First-principles data

| Compound | Symmetry | Case | Functional | Remark | Volume [Å3/atom] | experiment |
|---|---|---|---|---|---|---|
| sphalerite-type cadmium(II) selenide | - | uniaxially strained by -1.5% along [111] | SevenNet-0 (machine-learned potential) | - | 29.8 | unstrained CdSe (P63mc): volume 28.05 Å³/atom (diffraction) |
| TiNiAl4 | Amm2 | - | SevenNet-l3i5 (machine-learned potential) | - | 14.8 | - |
| HgZn<sub>4</sub>STe<sub>4</sub> | #160 | - | Stillinger-Weber (force field) | - | 27.3 | - |
| InSbO<sub>3</sub> | #33 | - | SevenNet-l3i5 (machine-learned potential) | - | 18.7 | - |
| InAl<sub>2</sub>BP<sub>4</sub> | #160 | pressurized to 16 GPa | r²SCAN | - | 17.0 | - |
| SrPdO<sub>3</sub> | #12 | (010) plane strained biaxially by +1% | GGA-PBEsol | - | 13.5 | - |
| LaLiSTe | #166 | (10-10) plane strained biaxially by +0.75% | r²SCAN | - | 28.1 | - |
| ordered GaTe<sub>0.75</sub>Se<sub>0.25</sub> | #156 | pressurized to 1.5 GPa | HSE06+D3(BJ) | - | 26.4 | - |
| HgSnSe | #67 | pressurized to 3 GPa | HSE | - | 25.4 | - |
| ScGe | Cmcm | - | r²SCAN | - | 19.1 | - |
| Pb2NH | P-3m1 | - | HISS+SOC | - | 17.2 | - |
| CsKBaMnBr<sub>6</sub> | #156 | - | MACE-MPA-0 (machine-learned potential) | - | 42.7 | - |
| Sc<sub>4</sub>Co | #87 | - | GGA-PBEsol | - | 20.0 | - |
| AlBN<sub>2</sub> | #115 | pressurized to 2.5 GPa | r²SCAN | - | 8.0 | - |
| Ni<sub>3</sub>PdIn<sub>4</sub> | #229 | - | HSE12 | - | 15.7 | - |
| ZrSiC<sub>2</sub> | #186 | - | DFT-LDA | - | 12.9 | - |
| K3Co2BiO6 | C2/m | - | SevenNet-l3i5 (machine-learned potential) | not the ground state | 14.4 | - |
| In<sub>4</sub>Al<sub>4</sub>NAs<sub>7</sub> | #160 | pressurized to 3 GPa | GGA-PBEsol | - | 22.7 | - |
| TiGeO4 | I-4m2 | - | optB88-vdW | - | 11.5 | - |
| Ca<sub>8</sub>AgPd<sub>3</sub> | #89 | - | PET-MAD-S 1.6 (machine-learned potential) | - | 28.5 | - |
| Ba2PtO4 | Cmmm | - | HSE | - | 19.2 | - |
| magnesium diazide | #70 | - | HSE | doubtful: it relaxed to a cell whose proportions differ from the given one's by over 8% | 18.9 | - |
| TiAl3-type Pd<sub>3</sub>In | #139 | uniaxially strained by +1.5% along [110] | HSE | - | 16.1 | - |
| cadmium metasilicate | #148 | - | r2SCAN-L | - | 10.5 | CdSiO3 (P21/c): volume 12.62 Å³/atom (293 K, diffraction) |
| Sr<sub>2</sub>RhAl | #160 | - | PET-OMat-S (machine-learned potential) | - | 33.6 | - |
| L11 PtCu | #166 | pressurized to 6 GPa | HSE | - | 13.3 | - |
| V<sub>4</sub>SnB<sub>2</sub>Se | #187 | - | GGA-PBEsol | - | 12.9 | - |
| InAl<sub>2</sub>Ga<sub>4</sub>P<sub>4</sub>Sb<sub>3</sub> | #8 | - | GGA-PBEsol | - | 24.2 | - |
| 2H-WS2 | P63/mmc | -1% uniaxial strain along [1-100] | GFN1-xTB (tight binding) | doubtful: it relaxed to a cell whose proportions differ from the given one's by over 8% | 17.0 | unstrained WS2 (P63/mmc): volume 17.68 Å³/atom (diffraction) |
| AcHgO<sub>6</sub>I | #149 | (0001) plane strained biaxially by +1.5% | SCAN+rVV10 | - | 15.7 | - |
| Mg2LaZn4 | I4/mmm | - | vdW-DF3-opt2 | - | 19.1 | - |
| Pd<sub>3</sub>MoSe<sub>5</sub> | #146 | - | GGA-PBEsol | - | 18.3 | - |